Computed values

r²SCAN+rVV10 shifted to the HSE06 gap run on CsPbYCl6 (space group P312) finished: static index of refraction (electronic only) = 1.72, ε_inf = 2.94, index of refraction at 589 nm = 1.75, Δn(λ → ∞) = 0.035, birefringence value (Δn) at λ = 589 nm = 0.040, Abbe value = 29
r²SCAN+rVV10 shifted to the HSE06 gap run on GeHgNa2S4 (space group I-4, No. 82) finished: static index of refraction (electronic only) = 2.19, ε_inf = 4.81, index of refraction at 589 nm = 2.32, Δn(λ → ∞) = 0.067, birefringence value (Δn) at λ = 589 nm = 0.055, Abbe value = 12
r²SCAN+rVV10 shifted to the HSE06 gap run on C10H12AgN7O3 (space group P-1, No. 2) finished: static index of refraction (electronic only) = 1.76, ε_inf = 3.11, index of refraction at 589 nm = 1.80, Δn(λ → ∞) = 0.133, birefringence value (Δn) at λ = 589 nm = 0.144, Abbe value = 25
r²SCAN shifted to the HSE06 gap run on Tl2Cu2Zr3S8 (space group C2/m) finished: static index of refraction (electronic only) = 2.84, ε_inf = 8.07, index of refraction at 589 nm = 3.27, Δn(λ → ∞) = 0.275, birefringence value (Δn) at λ = 589 nm = 0.366, E_onset (direct absorption, α = 1/μm) = 1.82 eV
r²SCAN shifted to the HSE06 gap run on HNpO6Sr2 (space group P1, No. 1) finished: static index of refraction (electronic only) = 1.96, ε_inf = 3.84, index of refraction at 589 nm = 2.02, Δn(λ → ∞) = 0.138, birefringence value (Δn) at λ = 589 nm = 0.142, Abbe value = 18
r²SCAN+rVV10 shifted to the HSE06 gap run on Ag2Cl8PuSr (space group P-1, No. 2) finished: static index of refraction (electronic only) = 2.19, ε_inf = 4.78, index of refraction at 589 nm = 2.00, Δn(λ → ∞) = 0.325, birefringence value (Δn) at λ = 589 nm = 1.731, E_onset (direct absorption, α = 1/μm) = 1.22 eV
r²SCAN+rVV10 shifted to the HSE06 gap run on C8H24Cl2N2O (space group C2/c, No. 15) finished: static index of refraction (electronic only) = 1.59, ε_inf = 2.53, index of refraction at 589 nm = 1.60, Δn(λ → ∞) = 0.027, birefringence value (Δn) at λ = 589 nm = 0.028, Abbe value = 61
r²SCAN+rVV10 shifted to the HSE06 gap run on MoSeS (space group P-3m1) finished: static index of refraction (electronic only) = 3.53, ε_inf = 12.5, index of refraction at 589 nm = 4.44, Δn(λ → ∞) = 0.800, birefringence value (Δn) at λ = 589 nm = 1.638, E_onset (direct absorption, α = 1/μm) = 2.00 eV
r²SCAN+U shifted to the HSE06 gap run on CoO7P2Zn (space group P2_1/c, No. 14) finished: static index of refraction (electronic only) = 1.70, ε_inf = 2.89, index of refraction at 589 nm = 1.72, Δn(λ → ∞) = 0.036, birefringence value (Δn) at λ = 589 nm = 0.038, Abbe value = 66
r²SCAN+rVV10 shifted to the HSE06 gap run on CsMg2NaSb2 (space group P4mm, No. 99) finished: static index of refraction (electronic only) = 2.74, ε_inf = 7.53, index of refraction at 589 nm = 3.34, Δn(λ → ∞) = 0.058, birefringence value (Δn) at λ = 589 nm = 0.136, E_onset (direct absorption, α = 1/μm) = 1.55 eV
r²SCAN+U shifted to the HSE06 gap run on F16Mn7 (space group R-3, No. 148) finished: static index of refraction (electronic only) = 1.87, ε_inf = 3.50, index of refraction at 589 nm = 1.95, Δn(λ → ∞) = 0.376, birefringence value (Δn) at λ = 589 nm = 0.880, E_onset (direct absorption, α = 1/μm) = 1.89 eV
r²SCAN shifted to the HSE06 gap run on Rb3SrHg2F9 (space group P-3m1) finished: static index of refraction (electronic only) = 1.53, ε_inf = 2.33, index of refraction at 589 nm = 1.54, Δn(λ → ∞) = 0.002, birefringence value (Δn) at λ = 589 nm = 0.003, Abbe value = 42
r²SCAN shifted to the HSE06 gap run on KSn (space group I4_1/acd, No. 142) finished: static index of refraction (electronic only) = 3.26, ε_inf = 10.7, index of refraction at 589 nm = 4.77, Δn(λ → ∞) = 0.033, birefringence value (Δn) at λ = 589 nm = 0.113, E_onset (direct absorption, α = 1/μm) = 1.49 eV
r²SCAN shifted to the HSE06 gap run on H3Li2O3Rb (space group P2_1/m, No. 11) finished: static index of refraction (electronic only) = 1.55, ε_inf = 2.39, index of refraction at 589 nm = 1.56, Δn(λ → ∞) = 0.030, birefringence value (Δn) at λ = 589 nm = 0.031, Abbe value = 64
r²SCAN shifted to the HSE06 gap run on Ruddlesden–Popper Al2Dy2O7Sr finished: static index of refraction (electronic only) = 1.90, ε_inf = 3.63, index of refraction at 589 nm = 1.93, Δn(λ → ∞) = 0.026, birefringence value (Δn) at λ = 589 nm = 0.025, Abbe value = 56
r²SCAN+rVV10 shifted to the HSE06 gap run on C26H20B2Br2N4O4 (space group P-1, No. 2) finished: static index of refraction (electronic only) = 1.96, ε_inf = 3.84, index of refraction at 589 nm = 2.20, Δn(λ → ∞) = 0.695, birefringence value (Δn) at λ = 589 nm = 1.096, E_onset (direct absorption, α = 1/μm) = 1.90 eV
r²SCAN+U shifted to the HSE06 gap run on FeLiO4Pt (space group Imma, No. 74) finished: static index of refraction (electronic only) = 2.24, ε_inf = 5.00, index of refraction at 589 nm = 2.33, Δn(λ → ∞) = 0.118, birefringence value (Δn) at λ = 589 nm = 0.122, E_onset (direct absorption, α = 1/μm) = 2.85 eV
r²SCAN shifted to the HSE06 gap run on Cd2F5Tl (space group Cmcm, No. 63) finished: static index of refraction (electronic only) = 1.66, ε_inf = 2.77, index of refraction at 589 nm = 1.69, Δn(λ → ∞) = 0.018, birefringence value (Δn) at λ = 589 nm = 0.023, Abbe value = 32
r²SCAN shifted to the HSE06 gap run on F2O4Rb5Tc (space group Amm2, No. 38) finished: static index of refraction (electronic only) = 1.64, ε_inf = 2.69, index of refraction at 589 nm = 1.68, Δn(λ → ∞) = 0.023, birefringence value (Δn) at λ = 589 nm = 0.034, E_onset (direct absorption, α = 1/μm) = 2.85 eV
r²SCAN+rVV10 shifted to the HSE06 gap run on MgTe (magnesium telluride) (space group I4/m, No. 87) finished: static index of refraction (electronic only) = 2.13, ε_inf = 4.55, index of refraction at 589 nm = 2.26, Δn(λ → ∞) = 0.000, birefringence value (Δn) at λ = 589 nm = 0.001, Abbe value = 12
r²SCAN+U+rVV10 shifted to the HSE06 gap run on CaMn3Br8 (space group R-3m) finished: static index of refraction (electronic only) = 1.90, ε_inf = 3.62, index of refraction at 589 nm = 1.94, Δn(λ → ∞) = 0.039, birefringence value (Δn) at λ = 589 nm = 0.043, Abbe value = 31
r²SCAN shifted to the HSE06 gap run on LaO24Y15 (space group C2, No. 5) finished: static index of refraction (electronic only) = 1.89, ε_inf = 3.58, index of refraction at 589 nm = 1.92, Δn(λ → ∞) = 0.002, birefringence value (Δn) at λ = 589 nm = 0.002, Abbe value = 43
r²SCAN shifted to the HSE06 gap run on BaKO7Si2Y (space group P2_1/c, No. 14) finished: static index of refraction (electronic only) = 1.69, ε_inf = 2.85, index of refraction at 589 nm = 1.70, Δn(λ → ∞) = 0.024, birefringence value (Δn) at λ = 589 nm = 0.026, Abbe value = 61
r²SCAN shifted to the HSE06 gap run on La2HfSe5 (space group Pnma) finished: static index of refraction (electronic only) = 2.98, ε_inf = 8.91, index of refraction at 589 nm = 3.44, Δn(λ → ∞) = 0.105, birefringence value (Δn) at λ = 589 nm = 0.279, E_onset (direct absorption, α = 1/μm) = 1.99 eV
r²SCAN+rVV10 shifted to the HSE06 gap run on CaCl2CsH (space group P4/mmm, No. 123) finished: static index of refraction (electronic only) = 1.68, ε_inf = 2.82, index of refraction at 589 nm = 1.71, Δn(λ → ∞) = 0.021, birefringence value (Δn) at λ = 589 nm = 0.024, Abbe value = 38
r²SCAN+rVV10 shifted to the HSE06 gap run on C13H17Cl2NO (space group P2_1, No. 4) finished: static index of refraction (electronic only) = 1.71, ε_inf = 2.91, index of refraction at 589 nm = 1.73, Δn(λ → ∞) = 0.160, birefringence value (Δn) at λ = 589 nm = 0.178, Abbe value = 34
r²SCAN+U+rVV10 shifted to the HSE06 gap run on Cl2CoF2Tl2 (space group C2/m, No. 12) finished: static index of refraction (electronic only) = 1.95, ε_inf = 3.79, index of refraction at 589 nm = 2.00, Δn(λ → ∞) = 0.040, birefringence value (Δn) at λ = 589 nm = 0.047, Abbe value = 27
r²SCAN+rVV10 shifted to the HSE06 gap run on ClO4RuTl (space group C2/m, No. 12) finished: static index of refraction (electronic only) = 2.64, ε_inf = 6.95, index of refraction at 589 nm = 3.40, Δn(λ → ∞) = 1.275, birefringence value (Δn) at λ = 589 nm = 2.839, E_onset (direct absorption, α = 1/μm) = 1.55 eV
r²SCAN shifted to the HSE06 gap run on Au2LaO16S4 (space group C2/m, No. 12) finished: static index of refraction (electronic only) = 1.80, ε_inf = 3.25, index of refraction at 589 nm = 1.93, Δn(λ → ∞) = 0.215, birefringence value (Δn) at λ = 589 nm = 0.431, E_onset (direct absorption, α = 1/μm) = 2.13 eV
r²SCAN+rVV10 shifted to the HSE06 gap run on STe (space group P1, No. 1) finished: static index of refraction (electronic only) = 3.38, ε_inf = 11.4, index of refraction at 589 nm = 4.58, Δn(λ → ∞) = 0.688, birefringence value (Δn) at λ = 589 nm = 0.986, E_onset (direct absorption, α = 1/μm) = 1.82 eV
r²SCAN shifted to the HSE06 gap run on α-eucryptite (LiAlSiO4) (space group R3) finished: static index of refraction (electronic only) = 1.55, ε_inf = 2.41, index of refraction at 589 nm = 1.56, Δn(λ → ∞) = 0.006, birefringence value (Δn) at λ = 589 nm = 0.006, Abbe value = 81 [lab value: refractive index = 1.586 (for visible light polarised along c); LiAlSiO4 (eucryptite): size of the birefringence = 0.014 (at 589 nm)]
r²SCAN+U shifted to the HSE06 gap run on orthorhombic thulium orthochromite finished: static index of refraction (electronic only) = 2.09, ε_inf = 4.35, index of refraction at 589 nm = 2.13, Δn(λ → ∞) = 0.039, birefringence value (Δn) at λ = 589 nm = 0.042, Abbe value = 38